hcp rhenium (P6₃/mmc) was studied in DFT (PBEsol), where its volume equals 14.6 A^3/atom. In the lab, it shows a volume of 14.71 Å³/atom (diffraction). fluorite-type Ga₂Pt was studied in DFT-LDA, where its volume equals 16.9 A^3/atom. As measured, Ga2Pt (Fm-3m) has a volume of 17.21 Å³/atom (diffraction). Within revTPSS, Li3Sb (Fm-3m) (-1% uniaxial strain along [111]) is found to have a volume of 16.9 A^3/atom. In experiments on unstrained Li3Sb (Fm-3m), the volume is 17.75 Å³/atom (diffraction). niningerite (magnesium monosulfide) (under 10 GPa) was studied in DFT (PBE), where its volume equals 16.4 A^3/atom. In the lab, MgS (Fm-3m) at ambient pressure shows a volume of 17.61 Å³/atom (diffraction).